DFT results

[r²SCAN] Fe4Co8Ge3Si (Pm-3m): formation energy per atom = -0.26 eV atom⁻¹
[r2SCAN+U] Cs6FeMo2O10 (P1): max. atomic moment = 3.09 μ_B, magnetization = 0.00 T, energy advantage of parallel spin alignment over the best alternative arrangement = -160 meV per magnetic atom
[r²SCAN] EuZr4S5 (P-6m2): compression modulus = 122 GPa
[r²SCAN] SbB3S6 (R3): volume = 31.0 A^3/atom
[GGA-PBE] tetratantalum hafnium pentacarbide (I4/m): formation energy per atom = -0.68 eV atom⁻¹
[r2SCAN+U] iron(II) oxide (C2/c): maximum spin polarization of the current over all directions = 0.0 %, max. AM spin splitting = 0.00 eV, mean altermagnetic spin-splitting energy ⟨ΔE⟩ = 0.000 eV, energy gain of the most stable altermagnetic configuration over the lowest non-altermagnetic one = -18.5 meV per magnetic atom
[GGA-PBE] Sc2HfCuP3 (P-6m2): volume = 17.0 A^3/atom
[r²SCAN] AuVS2 (P63/mmc), no spin: volume = 16.9 A^3/atom; vs lab value: AuVS2 (P63/mmc): volume 16.49 Å³/atom (diffraction)